formula, symmetry, system, method, remark, result, experimental value
Al2BiLaO6, P4/mmm, -, DFT (PBEsol), -, mass density 7.760 g/cc; mean nearest-neighbor separation 2.035 Å; lattice constant a 3.764 Å; lattice constant c 7.518 Å; average distance from the Al site to its 6 nearest neighbors 1.881 Å, -
Co2NbNi, P4/mmm, constrained to the NbCo2Al lattice, RPBE, "doubtful: the run may have ended in a false, metastable or unconverged electronic or spin state", net spin moment 0.0 μB per atom, -
CrNb3S6, P6322, +1% isotropic strain within the (10-10) plane, DFT (PBEsol), doubtful, mean density of states in a window of roughly ±0.4 eV centred on EF 0.261 states/eV per atom; strain-induced change in total energy 2.081 meV atom⁻¹, -
Ta2O5 (tantala), I4/mmm, -, TPSS, doubtful: it includes the strain energy of another functional's geometry, formation enthalpy -2.7 eV/atom, "Ta2O5 (β, orthorhombic): formation enthalpy -2047.3 kJ/mol"
2H-gallium phosphide, -, -0.75% isotropic strain within the (0001) plane, PBE+D3, -, "strain-induced change in total energy 1.446 meV atom⁻¹; average in-plane normal stress (+ tensile, − compressive) -1.486 GPa", -
ZrTe2, -, "sheet, -1.5% biaxial strain in its plane", rSCAN, -, mean density of states in a window of roughly ±0.2 eV centred on EF 0.317 states/eV per atom, -
Ga2Al2SbAs3, R3m, "+4.5% biaxial strain in the (11-20) plane, other dimensions held", DFT (PBEsol), -, calculated bandgap energy 0.0 eV, -
L12 Pt3Fe, Pm-3m, -, DFT (PBE), not the ground state, mean density of states in a window of roughly ±0.2 eV centred on EF 1.038 states/eV per atom; spin polarization P close to the Fermi level -33.38 %; largest atomic spin magnetic moment 3.328 μB, "ordered moment 3.3 μB (Cu3Au type, for Fe, 0 K, saturation moment)"
C2SiSn, R3m, -, PET-OMat-S (machine-learned potential), -, formation enthalpy 0.4 eV/atom, -
CrMo2N3, P-3m1, -, MACE-MPA-0 (machine-learned potential), -, B0 412 GPa, -
HfTiO4 (hafnium titanate), I-4m2, -, DFT (PBE), doubtful, min. optical phonon freq. at Γ (imag. as negative) -140.1 1/cm, -
Zr4SSe6Te, P3m1, -1% biaxial strain in the (0001) plane, PBE+D3(BJ), -, perpendicular strain ε⊥ along the (0001) normal 0.403 %, -
beta-chromium(III) phosphate, Cmcm, -, r2SCAN meta-GGA, not the ground state, formation enthalpy -2.4 eV/atom, -
2H-tungsten diselenide, -, "(0001) plane strained biaxially by -3%, remaining dimensions unchanged", DFT (PBEsol), -, calculated min. direct gap 1.546 eV, "WSe2 (P63/mmc): smallest direct gap 1.69 eV (as the energy of the A exciton, extrapolated to 0 K, by reflectance contrast spectroscopy, on a flake 20 nm thick)"
GeO4Si, Cmmm, +3% isotropic strain within the (001) plane, rigid-ion Morse (force field), -, "strain-induced change in total energy 20.43 meV atom⁻¹; average in-plane normal stress (+ tensile, − compressive) 11.33 GPa", -
Co9MoTaTi, P4mm, -, DFT (PBEsol), -, formation enthalpy -0.2 eV/atom, -